galena (lead sulfide) (Fm-3m) by rVV10 -> theoretical band gap 0.44 eV [experimental value: band gap 0.41 eV (cubic, 298 K)]
Ga4Sc2ZrHfSb4 (I4mm) by PBEsol -> transverse speed of sound in a polycrystal 2.038 km/s, elastic Debye temperature 246.3 K
AuNa2Br (Fm-3m) by vdW-DF-cx -> theoretical band gap 1.21 eV
Rb3OI (Pm-3m) by r2SCAN -> volume 34.7 Å³ per atom
In7NP6 (R3m) by PBEsol -> lowest optical phonon at the zone centre (negative if imaginary) 29.19 cm⁻¹
W2SrO6 (C2/m) by PBEsol -> elastic Debye temperature 355.9 K
LuP2O4Cl (P4/mmm) by r2SCAN+D3(BJ)-ATM -> energy of formation -1.76 eV per atom
Ni2Co3Ru (P3m1) by LDA (VWN) -> net moment 0.94 μB per atom
CsKLi2ZrS4 (P2) by r2SCAN -> volume 27.9 Å³ per atom
Fe2Ir2CaSrGe4 (C222) by r2SCAN+rVV10 -> density of states within about 0.2 eV of the Fermi level 0.550 states/eV per atom, spin polarisation near the Fermi level -8.36 %, largest spin moment on one atom 2.787 μB
In2Al3N5 (R3m) by r2SCAN (remark: without LO-TO splitting) -> top optical phonon 847 cm⁻¹
W2Ru3Ir3 (Amm2) by r2SCAN+SOC -> density of states within about 0.2 eV of the Fermi level 0.476 states/eV per atom
Ba4SSe3 (P4/mmm) by r2SCAN (remark: doubtful) -> mean electron mass 0.43 electron masses
Al4HfTiO10 (Amm2) by BEEF-vdW -> theoretical smallest direct gap 3.282 eV
ZnHg3Se4 (I-42m) by HISS -> mean electron mass 0.06 electron masses
Cd3SSeTe (Imm2), on the lattice of Hg3SSeTe by r2SCAN0 -> theoretical smallest direct gap 2.240 eV
Ir6SiGe (I-42m), +1.5% [001] uniaxial strain by r2SCAN (remark: without LO-TO splitting) -> top optical phonon 397 cm⁻¹
MgGa2Se4 (I-4) by HSE06 -> theoretical smallest direct gap 2.916 eV, hole mass (harmonic mean over directions) 0.900 m_e, shear modulus (Hill average) 20.79 GPa, Young's modulus (Hill average) 52.87 GPa, elastic constant C11 55.95 GPa, elastic constant C12 25.52 GPa [experimental value: band gap 2.96 eV (defect chalcopyrite-like, tetragonal, powder, 300 K, UV-Vis-NIR diffuse reflectance)]
Zn2SnSiSbAs3 (P1) by PBEsol -> shear modulus (Hill average) 34.06 GPa, Young's modulus (Hill average) 86.49 GPa, Poisson's ratio (Hill average) 0.270, longitudinal speed of sound in a polycrystal 4.516 km/s, transverse speed of sound in a polycrystal 2.537 km/s
AlWMoTi3 (I4/mmm) by r2SCAN (remark: without LO-TO splitting) -> top optical phonon 336 cm⁻¹
PdHf2Sb3 (P-4m2) by r2SCAN -> lattice constant a 3.942 Å, lattice constant c 8.535 Å, density 10.37 g/cm³, mean distance to the nearest neighbour 2.907 Å, mean distance from Hf to its 9 nearest neighbours 2.980 Å
Cd3S2Se (Immm), under an applied pressure of 0.5 GPa by LDA -> density of states within about 0.2 eV of the Fermi level 0.200 states/eV per atom
TiSi2C3 (Pmm2) by LAK (remark: doubtful) -> hole mass (harmonic mean over directions) 1.966 m_e
In5AgS8 (P-42m) by PET-MAD-S 1.6 (machine-learned potential) -> shear modulus (Hill average) 14.16 GPa, Young's modulus (Hill average) 37.00 GPa, elastic constant C11 46.16 GPa, elastic constant C12 34.73 GPa, elastic constant C13 23.17 GPa, elastic constant C33 37.95 GPa